compound & symmetry & case & method & result & experiment \\
\hline
Ca₂Pt₂Zn & Immm & pair: Pt Zn & PET-MAD, in a cluster expansion on structures that the potential relaxed and DFT didn't & disordering temperature from a cluster expansion fitted to a machine-learning potential 3450 K; proportion of antisites at 1000 K predicted by a cluster expansion of machine learning interatomic potential energies 0.0 %; E_ord (MLIP-CE) 117 meV/atom & - \\
Ho₂OsGe₂ & C2/m & - & r2SCAN & enthalpy of formation -0.8 eV per atom & - \\
Eu₂Pd₆P₃ & P-62m & - & r2SCAN+rVV10 & average volume per atom 17 A^3/atom & - \\
Y₂IrSi₃ & P6/mmm & - & r2SCAN & enthalpy of formation -1.0 eV per atom & - \\
LaFeReO₆ & C2/c & - & r2SCAN & enthalpy of formation -2.3 eV per atom & - \\
RbTiCuAs2 & I-4m2 & - & r2SCAN & theoretical bandgap 0.6 eV & - \\
K₄IrO₅ & P-1 & - & r2SCAN & crystal density 4.40 g/cm³; E_hull (compound itself excluded from the hull) -11 meV/atom; cohesive energy of the solid 3.85 eV per atom & - \\
Ti4MoAl4 & P2/m & - & r2SCAN & average volume per atom 16 A^3/atom & - \\
Ba₂SrMnTc₂O₉ & R-3m & - & r2SCAN+U & crystal density 6.18 g/cm³; E_hull (compound itself excluded from the hull) 36 meV/atom & - \\
β-AgVO₃ & C2/m & - & r2SCAN & crystal density 5.14 g/cm³; E_hull (compound itself excluded from the hull) 30 meV/atom; cohesive energy of the solid 5.04 eV per atom & AgVO3 (orthorhombic): density 5200 kg/m³ \\
Li₇Pt₂Ga & Imma & - & PBE & average volume per atom 15 A^3/atom & - \\
CsSbSe2 & C2/c & - & optB86b-vdW & average volume per atom 40 A^3/atom & CsSbSe2 (P21/c): volume 35.65 Å³/atom (diffraction) \\
Li₃SbS₃ & R3c & - & r2SCAN+rVV10 & average volume per atom 20 A^3/atom & - \\
SrSiAs2 & I-42d & - & r2SCANh & enthalpy of formation -0.8 eV per atom & - \\
MgV₂O₄ & Imma & transition: Néel & r2SCAN+U fit to orders & Curie-Weiss temperature from energy mapping 45 K & MgV2O4 (spinel, Fd-3m): Curie-Weiss temperature -750 K \\
La2Fe2Si2N & C2/m & - & r2SCAN & magnetization M 0.0 μB per atom & - \\
CsMnI3 & P63/mmc & bands: r2scan & r2SCAN & W (frontier d-orbital bandwidth) 2.42 eV; dominant hopping parameter t for the frontier d bands 0.218 eV; energy spread of the frontier d-orbital levels 1.49 eV & - \\
TaPtSi & Pnma & - & r2SCAN & B_0 240 GPa & - \\
Cr₃MoSe₆ & R-3 & - & r2SCAN & enthalpy of formation -0.7 eV per atom & - \\
KB₂PO₆ & P2₁ & - & HSE06 & theoretical bandgap 8.2 eV & - \\
cubic perovskite SrCoO₃ & Pm-3m & - & r2SCAN & enthalpy of formation -1.9 eV per atom & - \\
YCoGa & P-62m & - & r2SCAN & maximum on-site magnetic moment 1.31 μ_B; saturation magnetization 0.00 T; absolute spin polarisation at the Fermi level 0.0 % & - \\
BaOs₂O₆ & Fm-3m & - & r2SCAN & enthalpy of formation -1.6 eV per atom & - \\
ThCN & C2/m & - & r2SCAN & B_0 107 GPa & - \\
BaFeO4 & Pnma & - & r2SCANh & theoretical bandgap 2.9 eV & - \\
Sc2MgPt2 & P4/mbm & - & r2SCAN & enthalpy of formation -1.1 eV per atom & - \\
LiPd₂H₂ & I4/mmm & - & r2SCAN & average volume per atom 10 A^3/atom & - \\
Fr₂AuBr₅ & P4/mmm & - & r2SCAN & crystal density 5.38 g/cm³; E_hull (compound itself excluded from the hull) 42 meV/atom; electronic density of states at the Fermi level N(E_F) 0.32 per eV per atom & - \\
CaSO4 & Cmcm & - & PBE & magnetization M 0.0 μB per atom & - \\
Cd8Mn5I26 & P-1 & - & r2SCAN+rVV10 & crystal density 5.23 g/cm³; E_hull (compound itself excluded from the hull) 48 meV/atom; cohesive energy of the solid 2.39 eV per atom & - \\
Tl₃PS₄ & R3m & - & HSE06 & theoretical bandgap 2.0 eV & Tl3PS4 (Pnma): band gap 2.0 eV (from S K emission and absorption edges, error 0.2 eV, X-ray emission and absorption) \\
RbMnO₂ & Pmmn & - & r2SCAN+U+rVV10 & crystal density 5.03 g/cm³; E_hull (compound itself excluded from the hull) 64 meV/atom & - \\